Computed values

According to r2SCAN, cubic perovskite CsF<sub>3</sub>Mg has a volume of 14.7 Å³/atom.
At the MACE-MPA-0 (machine-learned potential) level, ZnZrO2Se (P4/mmm) shows a volume of 18.7 Å³/atom.
At the PBE level, Cu4O3 (I41/amd) (-1.5% biaxial strain in the (001) plane) shows a volume of 12.2 Å³/atom. In the lab, unstrained Cu4O3 (I41/amd) shows a volume of 12.09 Å³/atom (diffraction).
At the LDA level, Sc4AlN5 (R-3m) shows a volume of 10.3 Å³/atom.
At the PBEsol level, monoclinic Au<sub>2</sub>In<sub>2</sub>O<sub>3</sub>Te<sub>3</sub> (C2) shows a volume of 21.3 Å³/atom.
According to PBE+D3(BJ), hexagonal ordered Hg<sub>0.5</sub>Zn<sub>0.5</sub>Se (P6<sub>3</sub>mc) has a volume of 25.9 Å³/atom.
At the SevenNet-l3i5 (machine-learned potential) level, orthorhombic Se<sub>4</sub>SiZr (Cmmm) shows a volume of 24.2 Å³/atom.
At the LDA level, trigonal Ba<sub>2</sub>S<sub>6</sub>TiV (P-3m1) (under biaxial strain of +0.75% in the (11-20) plane) shows a volume of 20.8 Å³/atom.
At the PBE level, InAgO (P-42m) shows a volume of 21.1 Å³/atom.
According to LDA, cubic ordered Nb<sub>0.5</sub>Ta<sub>0.5</sub> (Pm-3m) has a volume of 17.4 Å³/atom.
At the SevenNet-l3i5 (machine-learned potential) level, rhombohedral GeSb<sub>2</sub>Te<sub>4</sub> (R-3m) ([1-100] axis strained uniaxially by +1%) shows a volume of 30.7 Å³/atom.
At the PBE+D3 level, AlN (under biaxial strain of +0.8% in the (11-20) plane) shows a volume of 10.7 Å³/atom. In experiments on unstrained AlN (P63mc), the volume is 10.43 Å³/atom (diffraction).
At the SevenNet-0 (machine-learned potential) level, monoclinic C<sub>2</sub>Co<sub>3</sub>Ni (Pm) shows a volume of 9.3 Å³/atom.
At the r2SCAN level, trigonal Si<sub>5</sub>Sn (P3m1) shows a volume of 22.3 Å³/atom.
At the PBE+D3 level, trigonal ordered Ga<sub>0.5</sub>Al<sub>0.5</sub>N (P3m1) shows a volume of 11.3 Å³/atom.
According to PBE, orthorhombic ordered Hf<sub>0.5</sub>Ti<sub>0.5</sub>N (Pmmn) (under biaxial strain of -3% in the (001) plane) has a volume of 10.4 Å³/atom.